Within DFT-PBEsol, NbTaC2 (11-20) (space group R-3m, no. 166) (slab thickness = 4.7 Å) is found to have an electron work function of 4.18 eV.

Within PET-OMAD-S (machine-learned potential), Sn2GeSi (space group R3m, no. 160) (remark: without LO-TO splitting) is found to have a highest Γ-point phonon frequency of 354 cm^-1.

Within r2SCAN+D3(BJ)-ATM, neutral interstitial H (H_i) in wurtzite gallium monophosphide (space group P6_3mc, no. 186) (36 atoms/cell) is found to have a calculated largest energy gap near the Fermi level of 1.139 eV and a calculated gap between the highest occupied and lowest unoccupied levels of 0.000 eV. Experimentally, GaP (wurtzite, P63mc) has a band gap of 2.13 eV (nanostructure, 4 K).

Within HSE06@PBE, hexagonal trilithium antimonide is found to have a calculated largest energy gap near the Fermi level of 0.931 eV and a calculated gap between the highest occupied and lowest unoccupied levels of 0.931 eV. Experiment gives it a band gap of 1.0 eV (hexagonal, n-type).

Within MACE-MPA-0 (machine-learned potential), a neutral Sr vacancy in Sr2ZrTiO6 (space group I4/m) (30-atom cell, from the pure elements) is found to have a formation enthalpy of 7.96 eV.

Within DFT-PBE, a (110) film of TaB (about 11 Å thick, with Nb for the outermost Ta) is found to have a density of states within about 0.2 eV of the Fermi energy of 0.504 states/eV per atom.

The (110) surface of chalcopyrite CuAlSe2 (space group I-42d) (10.0 Å film) was studied in r2SCAN+D3(BJ)-ATM, where its E_vac − E_VBM equals 5.48 eV.

NbInS2Se2 (space group Pm, no. 6) was studied in rev-vdW-DF2, where its volume per atom equals 24.3 Å^3/atom.

Al2Ti (100) (space group Cmmm, no. 65) (slab thickness = 9.8 Å) was studied in DFT-PBE, where its surface energy σ equals 1.74 J m-2.

Co2Ti2SbAs (space group P-4m2, no. 115) was studied in DFT-PBE, where its highest zone-center phonon frequency of the computed cell equals 304.8 cm^-1 and its E_mix (ref. TiCoSb and TiCoAs, both F-43m) equals 31.39 meV/atom.

SnP (space group P-3m1) was studied in DFT (LDA) (remark: doubtful: it includes the strain energy of another functional's geometry), where its E_form equals 0.01 eV/atom.

A neutral vacant Sr site (Va_Sr) in MgSr2B2S6 (space group C2/m, no. 12) (33 atoms/cell) was studied in HSE06@PBE, where its calculated largest energy gap near the Fermi level equals 2.921 eV and its calculated gap between the highest occupied and lowest unoccupied levels equals 2.921 eV.

Ge2SnN4 (space group R3m, no. 160) was studied in DFT-PBEsol, where its volume per atom equals 11.1 Å^3/atom.

Rh3Te4 (001) (space group C2/m, no. 12) (slab thickness = 5.9 Å) was studied in PW91, where its density of states within about 0.2 eV of the Fermi energy equals 0.878 states/eV per atom.

Pt3TeSSe4 (space group Cm, no. 8) was studied in DFT-PBEsol, where its density of states within about 0.2 eV of the Fermi energy equals 0.262 states/eV per atom.

Within PET-OMat-S (machine-learned potential), a neutral Ge vacancy (site 3 of 15) in Ge15Si (space group P3m1) (48-atom cell, Si-rich) is found to have a formation enthalpy of 2.44 eV.

Zr replacing Nb (Zr_Nb) (next to 2 As and 4 P) in NbTaAsP (space group Cm, no. 8) (ε_biaxial = -0.75%, strain plane (010) in the ordered-cell basis, Zr doping level 25%) was studied in DFT-PBE, where its lattice constant a equals 11.99 angstrom, its lattice parameter b equals 3.493 angstrom, its c equals 6.714 angstrom, its mean dopant–neighbour distance over the 6 closest atoms equals 2.639 angstrom and its volumetric strain based on volume per atom equals 1.259 %.

CsCl-type AlSc (110) (slab thickness = 21.3 Å) was studied in WC, where its electron work function equals 3.70 eV.

Ga2BP3 (space group Pm, no. 6) was studied in PW91 (remark: doubtful: it includes the strain energy of another functional's geometry), where its E_form equals -0.22 eV/atom.

InH2F (space group P4/mmm, no. 123) was studied in DFT (LDA), where its density of states within about 0.4 eV of the Fermi energy equals 0.070 states/eV per atom.

NiPtGeSi (110) (space group Pmm2, no. 25) (slab thickness = 4.7 Å) was studied in DFT-PBEsol, where its mean distance to the closest neighbouring atom equals 2.335 angstrom, its extent of the slab's atomic coordinates along the surface normal equals 2.608 angstrom and its minimum interatomic distance equals 2.254 angstrom.

Within rev-vdW-DF2, a neutral vacant Se site (Va_Se) (site 4 of 4) in MoW3Se8 (space group Pmm2, no. 25) (24 atoms/cell) is found to have an average displacement of first-nearest-neighbor atoms away from the defect site of -0.081 angstrom and a largest displacement of a host atom of 0.100 angstrom.

Within DFT-PBEsol, Pb replacing Ta (Pb_Ta) (3-fold site) in NbTa2N3 (space group P-6, no. 174) (on 1 of 12 sublattice sites) is found to have a lattice constant a of 5.243 angstrom, a c of 2.883 angstrom, a mean dopant–neighbour distance over the 3 closest atoms of 2.315 angstrom and a volumetric strain based on volume per atom of 1.686 %.

A neutral vacant N site (Va_N) (next to 1 Si) in ZnSiN2 (zinc silicon nitride) (space group P3m1, no. 156) (relative to the pure elements, supercell of 36 atoms) was studied in DFT-PBE, where its formation enthalpy equals 1.52 eV.